PBE0@PBE run on CsPbI2Br (space group Pmmm), started as Pmmm finished: computed band gap = 3.52 eV
PBE run on RbPb2PBr2 (space group P-6m2, #187) (remark: doubtful: the gap is so narrow that the bands may be inverted) finished: hole mass (harmonic mean over directions) = 0.457 m_e
BLYP run on Pb4S2SeTe (space group P3m1, #156) (remark: doubtful: it includes the strain energy of another functional's geometry) finished: formation energy = -0.46 eV per atom
PBEsol run on GeSi2O6 (space group C2, #5), (001)-plane biaxial strain: -1.6% finished: longest distance from Ge to its first shell of neighbours = 1.743 Å, strain normal to the (001) plane = 0.569 %
PBE run on tantalum disilicide (space group I4/mmm, #139) finished: elastic Debye temperature = 533.1 K; vs experiment: TaSi2 (P6222): Debye temperature = 465 K (calorimetric, low-temperature specific heat)
r²SCAN+rVV10 run on B2NP (space group P-6m2, #187) finished: formation energy = 0.07 eV per atom
rev-vdW-DF2 run on WMoTe4 (space group P-6m2, #187) finished: shear modulus (Hill average) = 32.02 GPa, Young's modulus (Hill average) = 75.91 GPa, elastic constant C11 = 129.6 GPa, elastic constant C12 = 28.64 GPa, elastic constant C13 = 11.83 GPa
PBEsol run on Ga6AsSb5 (space group Cm) finished: formation energy = -0.14 eV per atom
PBEsol run on ZrNbTi2Si4 (space group Pmm2, #25), under 2.5 GPa pressure finished: longest distance from Nb to its first shell of neighbours = 2.873 Å, change in volume = -1.778 %
PBE run on orthorhombic ZnSiN2 (space group Pna21) finished: hole mass (harmonic mean over directions) = 1.186 m_e
PET-OMat-S (machine-learned potential) run on Ni4AgCuSn2 (space group Pm, #6), strained +4.5% in shear between [001] and [010] finished: energy relative to the unstrained cell = 3.397 meV/atom, shear stress = 1.699 GPa
PBEsol run on Sc6CoTe2 (space group P-62m, #189), uniaxial strain ε = -1% along [0001] finished: volume = 20.7 Å³ per atom
PBEsol run on Mg5In (space group P-62m, #189), uniaxial strain ε = +1.5% along [0001] finished: density of states within about 0.2 eV of the Fermi level = 0.471 states/eV per atom
LAK run on SrMn2As2 (space group P-3m1, #164) finished: magnetic moment = 0.00 μB per atom
LDA run on Sn2SiC (space group Cm) (remark: doubtful: the k-mesh, or the interpolation on it, may be too coarse) finished: density of states within about 0.2 eV of the Fermi level = 0.254 states/eV per atom
PBE run on h-magnesium oxide finished: bulk modulus = 127 GPa; vs experiment: MgO (periclase, Fm-3m): bulk modulus = 159.9 GPa (single crystal, 298 K, isothermal, ultrasonic interferometry)
r²SCAN run on Co2NiCu (space group R3m), +2.4% biaxial strain in the (10-10) plane, other dimensions held finished: density of states within about 0.2 eV of the Fermi level = 0.832 states/eV per atom, mean Fermi velocity = 3.493 10⁵ m/s, spin polarisation near the Fermi level = -66.50 %, largest spin moment on one atom = 1.892 μB
PBE run on IrAl (space group P3m1, #156), (0001)-plane biaxial strain: -1% finished: lattice constant a = 2.834 Å, lattice constant c = 16.59 Å, density = 12.62 g/cm³, mean distance to the nearest neighbour = 2.564 Å, shortest distance from Ir to its first shell of neighbours = 2.530 Å, longest distance from Ir to its first shell of neighbours = 2.861 Å; vs experiment: unstrained IrAl (Pm-3m): density = 13.709 g/cm³ (X-ray)
GW (G₀W₀@PBE) run on wurtzite gallium arsenide (space group P63mc, #186) finished: computed smallest direct gap = 1.271 eV; vs experiment: GaAs (cubic, F-43m): band gap = 1.35 eV
optB86b-vdW run on Pd2Ni2GeSi3 (space group Pm, #6) finished: computed band gap = 0.00 eV
LAK run on Ba2CeMoS6 (space group P4/mmm, #123) finished: density of states within about 0.2 eV of the Fermi level = 0.344 states/eV per atom
PBE run on CoNi2TeO6 (space group R3, #146), (0001)-plane biaxial strain: +3% finished: magnetic moment = 0.30 μB per atom
PBEsol run on L10 iron palladium (space group P4/mmm, #123), magnetic moments reversed on every other (001) plane finished: density of states within about 0.4 eV of the Fermi level = 1.011 states/eV per atom, largest spin moment on one atom = 2.874 μB, energy relative to the ferromagnetic start = 64.74 meV per Fe atom; vs experiment: FePd (P4/mmm): ordered moment = 3.01 μB (for Fe, extrapolated from room temperature to 0 K, by neutron diffraction)
RPBE run on CoNi7Si3Ge (space group Pm, #6), uniaxial strain ε = +2.4% along [001] finished: density of states within about 0.4 eV of the Fermi level = 0.457 states/eV per atom
SevenNet-l3i5 (machine-learned potential) run on KTlI2 (space group P-3m1, #164) finished: bulk modulus = 13 GPa
PBE run on CoGeSb (space group Pbca, #61) finished: magnetic moment = 0.00 μB per atom
PBEsol run on ZrSi5C2Ge4 (space group Pm, #6) finished: volume = 16.7 Å³ per atom
MACE-MPA-0 (machine-learned potential) run on HgLu2O4 (space group I4/mmm) finished: volume = 15.4 Å³ per atom
PBE run on MgZn5O6 (space group Cm), -3% uniaxial strain along [100] finished: hole mass (harmonic mean over directions) = 0.617 m_e
rVV10 run on WMoO6 (space group Pm), -2.4% uniaxial strain along [010] finished: energy relative to the unstrained cell = 5.329 meV/atom, uniaxial stress, positive in tension = -5.338 GPa
LDA run on Ni2GaAl (space group Fm-3m, #225) (remark: without LO-TO splitting) finished: highest zone-center phonon = 318 cm⁻¹
vdW-DF2 run on rhombohedral indium monoselenide finished: lowest optical phonon at the zone centre (negative if imaginary) = 34.21 cm⁻¹